Simulation summary

rVV10 predicts that Ti2Sn3S7Se3 (space group P3m1) (+1.5% axial strain in the [11-20] direction) has an average volume per atom of 23.2 Å³/atom. DFT (r2SCAN) gives BaRuPb2O6 (space group R-3) an average volume per atom of 15.9 Å³/atom. In the lab, AgIn2 (I4/mcm) shows a volume of 22.17 Å³/atom (diffraction). vdW-DF-cx gives phi-AgIn2 (space group I4/mcm) an average volume per atom of 22.0 Å³/atom. DFT (r2SCAN) predicts that Ca2Rh6GaSnGe2 (space group P-6m2) has an average volume per atom of 17.8 Å³/atom. DFT (PBEsol) gives BeZn2SeTe2 (space group P63mc) an average volume per atom of 24.1 Å³/atom. DFT (PBEsol) predicts that HfRhCuAl (space group F-43m) has an average volume per atom of 15.0 Å³/atom. AM05+U predicts that O3-sodium cobalt oxide (space group R-3m) ((0001)-plane biaxial strain: -1%) has an average volume per atom of 9.1 Å³/atom. DFT (PBEsol) predicts that RaPbWO6 (space group P312) has an average volume per atom of 16.9 Å³/atom. SevenNet-l3i5 (machine-learned potential) predicts that K3In2GaO6 (space group C2/m) has an average volume per atom of 14.3 Å³/atom. r2SCAN+rVV10 predicts that ScGaAl3As5 (space group Imm2) has an average volume per atom of 23.7 Å³/atom. DFT (LDA) gives InAl2As2Sb (space group Pm) an average volume per atom of 25.8 Å³/atom. MS-PBEl predicts that NbNi2 (space group Immm) has an average volume per atom of 12.8 Å³/atom. r2SCAN+rVV10 predicts that InNiSb (space group F-43m) has an average volume per atom of 19.8 Å³/atom. DFT (PBEsol) predicts that Cs3CdH5 (space group I4/mcm) has an average volume per atom of 23.4 Å³/atom. As measured, unstrained LaNbO4 (C2/c) has a volume of 13.95 Å³/atom (diffraction). SOGGA predicts that scheelite lanthanum niobate (+1.5% axial strain in the [001] direction) has an average volume per atom of 13.8 Å³/atom. hybrid DFT (HSE06) gives FeNiSi8 (space group Cmmm) an average volume per atom of 14.0 Å³/atom. DFT (PBEsol) gives Fe5Pt (space group Cmmm) an average volume per atom of 12.1 Å³/atom. rev-vdW-DF2 gives AgZnHgI5 (space group P1) an average volume per atom of 39.0 Å³/atom. DFT (r2SCAN) gives K2NaI2Br (space group Immm) an average volume per atom of 38.6 Å³/atom. SOGGA gives Cs3NaTe (space group Pm-3m) an average volume per atom of 77.4 Å³/atom. DFT (PBEsol) gives BaCu2As2 (space group P4/nmm) an average volume per atom of 19.1 Å³/atom. optB88-vdW predicts that Rb2TeBr4 (space group I4/mmm) has an average volume per atom of 37.9 Å³/atom. DFT (LDA) predicts that TiSHI (space group R3m) has an average volume per atom of 16.3 Å³/atom. r2SCAN+SOC gives Pt2CuZn (space group I4/mmm) an average volume per atom of 13.8 Å³/atom. r2SCAN+rVV10 gives SnPtS3Te (space group Pm) an average volume per atom of 23.3 Å³/atom. hybrid DFT (HSE06) predicts that V2Ga (space group I4/mmm) has an average volume per atom of 13.6 Å³/atom. DFT (PBEsol) gives Ag3VS3Se (space group R3m) an average volume per atom of 25.7 Å³/atom. Measurements on SrO (Fm-3m) find a volume of 17.01 Å³/atom (diffraction). mBEEF gives rock-salt SrO (space group Fm-3m) an average volume per atom of 17.5 Å³/atom. HSEsol predicts that PtAu2 (space group C2/m) (+2.4% axial strain in the [100] direction) has an average volume per atom of 16.2 Å³/atom. HISS predicts that In2Ga4AsP3BiSb (space group C2) has an average volume per atom of 25.1 Å³/atom. DFT (PBEsol) predicts that CaCdBi (space group I4/mmm) has an average volume per atom of 27.4 Å³/atom. LAK predicts that CsBe4P2As (space group P4/mmm) has an average volume per atom of 18.1 Å³/atom.